TASK gives MgV2ZrO6 [R3] (spins alternating (0001) planes) (remark: doubtful: the run may have ended in a false, metastable or unconverged electronic or spin state) a net spin moment of 0.02 Bohr magnetons per atom.
BEEF-vdW predicts that YTiGe [I4/mmm] has a net spin moment of 0.55 Bohr magnetons per atom.
HSE06 predicts that Fe7SnAl4 [P-3m1] has a net spin moment of 1.53 Bohr magnetons per atom.
PBEsol predicts that manganese(III) sulfide (Mn2S3) [R-3c] (-1.5% biaxial strain in the (0001) plane) has a net spin moment of 0.00 Bohr magnetons per atom.
PBEsol+SOC predicts that FeCu [P4/mmm] has a net spin moment of 1.25 Bohr magnetons per atom. Experimentally, FeCu (alloy, Fm-3m) has a saturation moment per atom of 1.162 μB (0 K, saturation magnetization).
HSE06 gives UNi4In [F-43m] (+1.5% uniaxial strain along [110]) a net spin moment of 0.58 Bohr magnetons per atom.
r²SCAN predicts that FeCoSi [Pnma] (at 10 GPa) has a net spin moment of 1.04 Bohr magnetons per atom.
PBEsol predicts that AuCuCoSn [Ama2] has a net spin moment of 0.25 Bohr magnetons per atom.
HSE06 gives PrCuO3 [R-3c] (+2.25% shear strain between [11-20] and [0001]) (remark: doubtful) a net spin moment of 0.40 Bohr magnetons per atom.
LAK gives Fe2Cr3O8 [R3m] a net spin moment of 0.62 Bohr magnetons per atom.
GAM gives RuNi6Pd2 [Immm] (remark: doubtful) a net spin moment of 0.76 Bohr magnetons per atom.
LDA+U predicts that Cs2RbCrF6 [Fm-3m] has a net spin moment of 0.30 Bohr magnetons per atom.
HSE06 predicts that CoPd4Zn [P4/mmm] (at 3 GPa) has a net spin moment of 0.48 Bohr magnetons per atom.
PBEsol predicts that Fe3Pd5 [P4/mmm] (-2.4% uniaxial strain along [100]) has a net spin moment of 1.31 Bohr magnetons per atom.
LAK predicts that HfFe4Pd [F-43m] has a net spin moment of 1.60 Bohr magnetons per atom.
LDA gives Ni3Pt4Cu [P4/mmm] a net spin moment of 0.36 Bohr magnetons per atom.
r²SCAN predicts that Co5CuTi6 [Cmmm] (-1% biaxial strain in the (100) plane) has a net spin moment of 0.30 Bohr magnetons per atom.
PBEsol+U predicts that Mg4NiO5 [C2/m] (spins 120° spiral) has a net spin moment of 0.00 Bohr magnetons per atom.
BEEF-vdW predicts that VMo3S7Te [P3m1] has a net spin moment of 0.07 Bohr magnetons per atom.
PBEsol gives FePt3Pd12 [P4/mmm] a net spin moment of 0.35 Bohr magnetons per atom.
LDA gives MnPt2 [Pnma] a net spin moment of 0.00 Bohr magnetons per atom.
HSE12s gives Mn2Ge [P63/mmc] (spins ferromagnetic) a net spin moment of 2.34 Bohr magnetons per atom.
r²SCAN gives MnTiVO4 [Cm] (+1.6% biaxial strain in the (010) plane, other dimensions held) a net spin moment of 0.39 Bohr magnetons per atom.
PBEsol+SOC gives U2Fe3Al [P63/mmc] (remark: doubtful) a net spin moment of 0.25 Bohr magnetons per atom.